LDA+U run on Sr2CoZnO2Se2 (space group P3m1), uniaxial ε_[11-20] = -1.5%, ε⊥ = 0 (remark: not the ground state) finished: magnetic moment = 0.38 μB/atom
SCAN run on Na2BaSiS4 (space group I-42m) finished: harmonic mean of the directional hole effective masses = 1.304 m₀
DFT-r2SCAN run on Cu5Ge (space group R32), +1.6% equibiaxial strain in (0001) finished: out-of-plane strain ε⊥ for the (0001) orientation = -1.221 %
DFT-r2SCAN run on LaNiZnSi (space group R3m), at the lattice parameters of LaNiZnAl finished: basal-plane ρλ = 13.48 10⁻¹⁶ Ω m², product of resistivity and electron mean free path along the c direction = 16.20 10⁻¹⁶ Ω m²
BKS (force field) run on SiO2 (space group Cc), +0.8% biaxial strain in the (010) plane (remark: doubtful: it relaxed to a cell whose proportions differ from the given one's by over 8%) finished: cell volume per atom = 14.8 Å3/atom [measured: unstrained SiO2 (Cc): volume = 14.74 Å³/atom (diffraction)]
DFT-HSE06 run on RuPdP (space group F-43m) (remark: without LO-TO splitting) finished: highest optical phonon frequency at Γ = 327 cm-1
DFT-HSE06 run on ZnPt2In (space group Pmm2), (010) biaxial strain, ε∥ = +1%, ε⊥ = 0 finished: theoretical Eg = 0.00 eV
DFT-HSE06 run on CsKPdGe2 (space group P-6m2), +1% biaxial strain in the (10-10) plane finished: frequency of the lowest Γ-point optical mode (negative values denote imaginary frequencies) = 19.11 cm-1
MACE-MPA-0 (machine-learned potential) run on Sr2Ru4Ge2AsP (space group Amm2), -1% equibiaxial strain in (100) finished: cell volume per atom = 19.2 Å3/atom
DFT-PBEsol run on MgB2GeN4 (space group I-42m), uniaxial strain ∥ [100]: -1.2% finished: theoretical Eg = 2.93 eV
DFT-PBEsol run on pyrochlore Ca2Ta2O7, uniaxial ε_[111] = -4.5%, ε⊥ = 0 (remark: without LO-TO splitting) finished: highest optical phonon frequency at Γ = 969 cm-1
DFT-HSE06 run on SrAlGaB2O7 (space group R3), +1.5% equibiaxial strain in (0001) (remark: without LO-TO splitting) finished: highest optical phonon frequency at Γ = 1280 cm-1